With PBEsol, we obtain for InScO<sub>2</sub>Se (space group P2/m) (at a pressure of 20 GPa) a V/N of 14.1 Å3/atom.

Calculations on AlGa<sub>2</sub>As<sub>3</sub> (space group P3m1) ((10-10) biaxial strain, ε = -0.8%) with GFN1-xTB (tight binding) yield a V/N of 23.0 Å3/atom.

With PBE, we obtain for α-Zn<sub>3</sub>P<sub>2</sub> (space group P4<sub>2</sub>/nmc) (uniaxial strain ∥ [110]: -2%) a V/N of 18.7 Å3/atom. Experiment gives unstrained Zn3P2 (P42/nmc) a volume of 18.59 Å³/atom (diffraction).

With PBEsol, we obtain for Al<sub>2</sub>RhLi (space group Fm-3m) a V/N of 13.4 Å3/atom. When it is measured, the volume is 13.35 Å³/atom (diffraction).

With MACE-MPA-0 (machine-learned potential), we obtain for Mn<sub>2</sub>SrAs<sub>2</sub> (space group P-3m1) a V/N of 21.6 Å3/atom.

Calculations on Al<sub>4</sub>AsN<sub>3</sub> (space group P-43m) with PBEsol yield a V/N of 13.0 Å3/atom.

With PBE, we obtain for CdHg<sub>3</sub>S<sub>2</sub>Te<sub>2</sub> (space group P4/mmm) (at a pressure of 3 GPa) a V/N of 24.4 Å3/atom.

Calculations on SnTiSr<sub>2</sub>O<sub>6</sub> (space group I4/m) (uniaxial strain ∥ [001]: +1%) with PET-OMAD-S (machine-learned potential) yield a V/N of 12.5 Å3/atom.